We ran PBEsol on rhombohedral Y4GeS3 (R-3m) and found that its bulk modulus is 89 GPa.
In the lab, Cu3Sn (Pmmn) shows a bulk modulus of 113.8 GPa (ultrasonic pulse-echo). We ran r²SCAN on hexagonal Cu3Sn (P63/mmc) and found that its bulk modulus is 124 GPa.
We ran r²SCAN+rVV10 on monoclinic SrBi2W4O16 (C2/c) and found that its bulk modulus is 67 GPa.
We ran r²SCAN on hexagonal Hf2Co12P7 (P-6) and found that its bulk modulus is 236 GPa.